DFT results

AuAg3O2 in #166 | DFT (r2SCAN) | mean atomic volume 18 Å^3/atom
Zn2CaSr2P4 in #12 | DFT-PBEsol | mean atomic volume 21 Å^3/atom
NaCs3Te in #221 | DFT (r2SCAN) | mean atomic volume 83 Å^3/atom
Al4IrSrSi2 in #123 | DFT (LDA) | mean atomic volume 18 Å^3/atom
Cl3F in #36, P = 4 GPa | rVV10 | mean atomic volume 19 Å^3/atom
SnCdCuAgTe4 in #82 | DFT (LDA) | mean atomic volume 31 Å^3/atom
BeMg2Se3 in #9 | MACE-MPA-0 (machine-learned potential) | mean atomic volume 24 Å^3/atom
BeZnSeTe in R3m | DFT-PBEsol | mean atomic volume 22 Å^3/atom
MgHfIrGa in F-43m | SevenNet-0 (machine-learned potential) | mean atomic volume 17 Å^3/atom
Zn2YCa in #225 | DFT (r2SCAN) | mean atomic volume 23 Å^3/atom
ordered In0.2Ga0.8P0.6As0.4 in #160, under uniaxial strain of +1% in the [11-20] direction | DFT (r2SCAN) | mean atomic volume 22 Å^3/atom
RbO2Cl in Cmcm, +0.5% biaxial strain in the (001) plane | DFT-PBEsol | mean atomic volume 20 Å^3/atom
Fe2Sr2OSe2F2 in #139, P = 12 GPa | DFT-PBEsol | mean atomic volume 14 Å^3/atom
AlCuNiNb in #216 | DFT-PBEsol | mean atomic volume 13 Å^3/atom
Mg3ZnTe4 in Pmm2 | PET-MAD-S 1.6 (machine-learned potential) | mean atomic volume 32 Å^3/atom
RbLaIn2Cl6 in R3, +1.6% biaxial strain in the (10-10) plane | DFT-PBEsol | mean atomic volume 35 Å^3/atom
IrO2 in P42/mnm | PET-OMAD-S (machine-learned potential) | mean atomic volume 11 Å^3/atom; vs experiment: volume = 10.68 Å³/atom (diffraction)
ordered Sn0.5Ge0.5 in #166, under biaxial strain of +2% in the (0001) plane | GFN1-xTB (tight binding) | mean atomic volume 29 Å^3/atom
AgZr2Au3 in P4/mmm | r²SCAN-L | mean atomic volume 19 Å^3/atom
ZnSe | DFT (LDA) | mean atomic volume 22 Å^3/atom; vs experiment: volume = 22.76 Å³/atom (diffraction)
CdHgTe2 in P-4m2, 2 + 2 superlattice | Stillinger-Weber (force field) | mean atomic volume 34 Å^3/atom
VZr2CN in #5 | MACE-MPA-0 (machine-learned potential) | mean atomic volume 13 Å^3/atom
AlScCu2Se4 in #121, under biaxial strain of +0.5% in the (001) plane | r²SCAN+D3(BJ)+SOC | mean atomic volume 23 Å^3/atom
VRbN2 in #227 | PET-OMAD-S (machine-learned potential) | mean atomic volume 17 Å^3/atom